Formula & Space group & experimental value & Theory & Result \\
\hline
hcp Mg & - & volume 23.79 Å³/atom (diffraction) & PET-OMAD-S (machine-learned potential) & volume 22 Å³/atom \\
TiSiN & I4̄m2 & - & DFT (LDA) & density of states within about 0.2 eV of the Fermi level 0.736 states/eV per atom \\